half-Heusler ScNiSb | PET-OMAD-S (machine-learned potential) (remark: without LO-TO splitting) | highest zone-center phonon frequency: 245 cm⁻¹
cubic Mg2Sn, 2 GPa | revPBE (remark: without LO-TO splitting) | highest zone-center phonon frequency: 243 cm⁻¹ [measured: Mg2Sn (antifluorite, Fm-3m) at ambient pressure: highest zone-centre phonon = 221 cm⁻¹ (ceramic, 300 K, Raman spectroscopy)]
VWSi4 in P4/mmm | PET-OMAD-S (machine-learned potential) (remark: without LO-TO splitting) | highest zone-center phonon frequency: 422 cm⁻¹
purple plague (AuAl2) in Fm-3m, -0.8% equibiaxial strain in (110) | DFT (PBEsol) (remark: without LO-TO splitting) | highest zone-center phonon frequency: 274 cm⁻¹
Ta2NbN3 in R32, +1.2% equibiaxial strain in (0001) | DFT (PBEsol) (remark: without LO-TO splitting) | highest zone-center phonon frequency: 563 cm⁻¹
ScGaAl2N4 in P-42m, +1.2% biaxial strain in the (001) plane | MACE-MPA-0 (machine-learned potential) (remark: without LO-TO splitting) | highest zone-center phonon frequency: 684 cm⁻¹
Ca2N in R-3m, -1.5% biaxial strain in the (0001) plane | DFT (PBEsol) (remark: without LO-TO splitting) | highest zone-center phonon frequency: 426 cm⁻¹
Al3P2As in P3m1 | DFT (LDA) (remark: without LO-TO splitting) | highest zone-center phonon frequency: 440 cm⁻¹
A15 V3Si | PET-OMAD-S (machine-learned potential) (remark: without LO-TO splitting) | highest zone-center phonon frequency: 353 cm⁻¹
rock-salt NaCl, uniaxial [110] strain of -0.8% | DFT (PBEsol) (remark: without LO-TO splitting) | highest zone-center phonon frequency: 174 cm⁻¹ [measured: NaCl (Fm-3m): highest zone-centre phonon = 164 cm⁻¹ (film, far-infrared transmission)]
Hf2TaC3 in P-3m1 | DFT (LDA) (remark: without LO-TO splitting) | highest zone-center phonon frequency: 674 cm⁻¹
CdZn2S3 in P3m1 | DFT (PBEsol) (remark: without LO-TO splitting) | highest zone-center phonon frequency: 339 cm⁻¹
ScAlP2 in P-4m2 | PET-MAD-S 1.6 (machine-learned potential) (remark: without LO-TO splitting) | highest zone-center phonon frequency: 392 cm⁻¹
δ-TiCu in P4/mmm | DFT (PBEsol) (remark: without LO-TO splitting) | highest zone-center phonon frequency: 246 cm⁻¹
PdAuSnSb in P3m1 | DFT (PBEsol) (remark: without LO-TO splitting) | highest zone-center phonon frequency: 187 cm⁻¹
In2PSb in P-4m2 | DFT (PBEsol) (remark: without LO-TO splitting) | highest zone-center phonon frequency: 276 cm⁻¹
cubic perovskite CsHgF3 | DFT (PBEsol) (remark: without LO-TO splitting) | highest zone-center phonon frequency: 353 cm⁻¹
rhombohedral Sb in R-3m | SevenNet-0 (machine-learned potential) (remark: without LO-TO splitting) | highest zone-center phonon frequency: 136 cm⁻¹ [measured: highest zone-centre phonon = 155.8 cm⁻¹ (single crystal, 7 K, femtosecond pump-probe reflectivity)]
InSb-I | vdW-DF-C09 (remark: without LO-TO splitting) | highest zone-center phonon frequency: 179 cm⁻¹ [measured: highest zone-centre phonon = 179.6 cm⁻¹ (zincblende, 300 K, polarized micro-Raman)]
epsilon-FeSi, 16 GPa | PET-OMAD-S (machine-learned potential) (remark: without LO-TO splitting) | highest zone-center phonon frequency: 516 cm⁻¹ [measured: FeSi (cubic B20, P213) at ambient pressure: highest zone-centre phonon = 436 cm⁻¹ (Raman scattering)]
TaRuCo2 in P4/mmm | DFT (PBEsol) (remark: without LO-TO splitting) | highest zone-center phonon frequency: 240 cm⁻¹
rock-salt TaC in Fm-3m, 7.5 GPa | DFT (PBEsol) (remark: without LO-TO splitting) | highest zone-center phonon frequency: 588 cm⁻¹
RuCu2Al in P-3m1 | DFT (PBEsol) (remark: without LO-TO splitting) | highest zone-center phonon frequency: 320 cm⁻¹
TaRhCo2 in P4/mmm | DFT (PBE) (remark: without LO-TO splitting) | highest zone-center phonon frequency: 246 cm⁻¹
TaMo3 in Pm-3m | MACE-MPA-0 (machine-learned potential) (remark: without LO-TO splitting) | highest zone-center phonon frequency: 191 cm⁻¹
O3-NaRhO2 | DFT (LDA) (remark: without LO-TO splitting) | highest zone-center phonon frequency: 544 cm⁻¹
PbBrCl in P4/nmm | DFT (PBEsol) (remark: without LO-TO splitting) | highest zone-center phonon frequency: 179 cm⁻¹
PbAs2O6 in P-31m | DFT (PBEsol) (remark: doubtful; without LO-TO splitting) | highest zone-center phonon frequency: 713 cm⁻¹
HfTiCN in P3m1 | DFT (PBEsol) (remark: without LO-TO splitting) | highest zone-center phonon frequency: 662 cm⁻¹
TiCuAl2 in P-6m2 | PET-MAD-S 1.6 (machine-learned potential) (remark: without LO-TO splitting) | highest zone-center phonon frequency: 330 cm⁻¹
LuN in Fm-3m | DFT (PBEsol) (remark: without LO-TO splitting) | highest zone-center phonon frequency: 235 cm⁻¹ [measured: LuN (Fm-3m): highest zone-centre phonon = 273 cm⁻¹ (film, far-infrared FTIR)]
TaNbSi in P3m1 | DFT (r2SCAN) (remark: without LO-TO splitting) | highest zone-center phonon frequency: 428 cm⁻¹